DFT results

Experimentally, unstrained Mg2Si (Fm-3m) has a band gap of 0.77 eV (extrapolated to 0 K). According to hybrid DFT (HSE06), Mg2Si (magnesium silicide) (space group #225) ([001] axis strained uniaxially by +3%) has a calculated band gap of 0.5 eV.